[WC] Ba2ZnS3 in Pnma: mean atomic volume = 25.7 Å3/atom [measured: volume = 26.74 Å³/atom (diffraction)]
[rev-vdW-DF2] MoSeTe in P-6m2: mean atomic volume = 22.8 Å3/atom
[PET-MAD-S 1.6+D3(BJ) (machine-learned potential)] chalcopyrite CuGaS2 in I-42d: mean atomic volume = 18.3 Å3/atom [measured: volume = 18.72 Å³/atom (diffraction)]
[PBE+D3(BJ)] wurtzite CdTe in P63mc: mean atomic volume = 34.3 Å3/atom [measured: CdTe (F-43m): volume = 34.01 Å³/atom (diffraction)]
[DFT (PBE)] GeSi2O6 in C222, at 2 gigapascals: mean atomic volume = 14.6 Å3/atom
[PBE+U] PbMnO4 in P21/c: mean atomic volume = 15.3 Å3/atom
[PET-OMat-S (machine-learned potential)] Be5Pd in F-43m, (110)-plane biaxial strain: +0.5%: mean atomic volume = 9.0 Å3/atom
[DFT (PBE)] ordered Cd0.25Zn0.75S0.5Se0.5 in P3m1: mean atomic volume = 23.3 Å3/atom